Calculated properties

Q: What does HSE06@PBE give for LuGaAl2O6 (space group C2/m, monoclinic)?
A: The calculated smallest valence-to-conduction band gap at the same k-point is 5.612 eV.

Task: estimate the HSE06+D3(BJ) result for a sheet of GaSe.
Answer: calculated smallest valence-to-conduction band gap at the same k-point 2.782 eV

Task: estimate the GGA-PBEsol result for a sheet of GeBi2Te4 (+1% uniaxial strain in its plane, at right angles to a shortest lattice vector, other dimensions held).
Answer: calculated smallest valence-to-conduction band gap at the same k-point 0.512 eV

Q: What does GGA-PBE give for Sr3Zr2O7 (space group I4/mmm, tetragonal) (in the Sr3Ti2O7 lattice)?
A: The calculated smallest valence-to-conduction band gap at the same k-point is 3.597 eV.

Q: What does GGA-PBEsol give for beta-Si3N4 (biaxially strained by +2% in the (0001) plane)?
A: The calculated smallest valence-to-conduction band gap at the same k-point is 4.449 eV.
Measurements on unstrained Si3N4 (cubic spinel, Fd-3m) find a band gap of 4.8 eV (powder, soft X-ray absorption and emission spectroscopy).

Q: What does GGA-PBE give for GaAlO3 (space group R-3) (+2.4% uniaxial strain along [0001])?
A: The calculated smallest valence-to-conduction band gap at the same k-point is 3.717 eV.
Measurements on GaAlO3 (alloy, R-3c) find a band gap of 6.45 eV (film, XPS energy-loss onset).

Q: What does MS2 give for CuAu-ordered In0.5Ga0.5P (space group P-4m2, tetragonal)?
A: The calculated smallest valence-to-conduction band gap at the same k-point is 1.202 eV.
Experimentally, In0.5Ga0.5P (alloy, F-43m) has a band gap of 1.9 eV (298 K, direct, random alloy (disordered Ga/In)).

Q: What does HSE give for LaCuOSe (space group P4/nmm)?
A: The calculated smallest valence-to-conduction band gap at the same k-point is 2.739 eV.
In experiments on LaCuOSe (P4/nmm), the band gap is 2.8 eV (powder, diffuse reflectance absorption edge).